Task: estimate the r²SCAN result for KNi₂SbTe₂ (P6₃/mmc).
Answer: bulk modulus K 55 GPa

Q: What does r²SCAN give for TiPt₂Be (P6₃/mmc)?
A: The bulk modulus K is 201 GPa.

Task: estimate the r²SCAN result for Rb2LiYBr6 elpasolite (Fm-3m).
Answer: bulk modulus K 20 GPa

Task: estimate the r²SCAN+rVV10 result for Nb4O9I2 (C2/m).
Answer: bulk modulus K 59 GPa

Q: What does r²SCAN give for Y₂Pt (Pnma)?
A: The bulk modulus K is 74 GPa.

Q: What does r²SCAN give for BiAlO3 (R3m)?
A: The bulk modulus K is 131 GPa.

Task: estimate the r²SCAN result for MgZrPd2 (Fm-3m).
Answer: bulk modulus K 133 GPa

Q: What does r²SCAN give for C15 LuRh2 (Fd-3m)?
A: The bulk modulus K is 179 GPa.

Q: What does r²SCAN+U give for MgNiTi₂O₆ (R3)?
A: The bulk modulus K is 190 GPa.

Q: What does r²SCAN+rVV10 give for SbC₂F₃ (Pm)?
A: The bulk modulus K is 51 GPa.

Q: What does r²SCAN+rVV10 give for Cs₂Cd₃Te₄ (Ibam)?
A: The bulk modulus K is 20 GPa.

Q: What does r²SCAN give for VCrNiGa (F4̄3m)?
A: The bulk modulus K is 143 GPa.

Task: estimate the r²SCAN result for Y₃Cu₂BeAl₃ (P6̄2m).
Answer: bulk modulus K 87 GPa

Q: What does r²SCAN give for CsMgNpS₃ (Cmcm)?
A: The bulk modulus K is 25 GPa.

Task: estimate the r²SCAN result for BaAl2 (Imma).
Answer: bulk modulus K 38 GPa

Q: What does r²SCAN give for Th2Zn17-type Gd₂Co₁₇?
A: The bulk modulus K is 157 GPa.

Q: What does r²SCAN+U give for Ac2TiMoO6 (P21/c)?
A: The bulk modulus K is 163 GPa.

Task: estimate the r²SCAN+rVV10 result for GaO (P6₃/mmc).
Answer: bulk modulus K 90 GPa

Q: What does GGA-PBE give for AlB2-type ScB₂?
A: The bulk modulus K is 192 GPa.
Experimentally, it has a bulk modulus of 196 GPa (powder, high-pressure X-ray diffraction).

Q: What does r²SCAN give for ZrRhGe (Pnma)?
A: The bulk modulus K is 178 GPa.

Q: What does r²SCAN give for Mg₂CrPt₃ (P4/mmm)?
A: The bulk modulus K is 152 GPa.

Q: What does GGA-PBE give for Ga2Zr4TiN3 (R3m)?
A: The bulk modulus K is 159 GPa.

Q: What does r²SCAN+rVV10 give for HgTe (F-43m)?
A: The bulk modulus K is 43 GPa.
Measurements on it find a bulk modulus of 42.3 GPa.

Q: What does r²SCAN+rVV10 give for AlPS₄ (P4̄2c)?
A: The bulk modulus K is 20 GPa.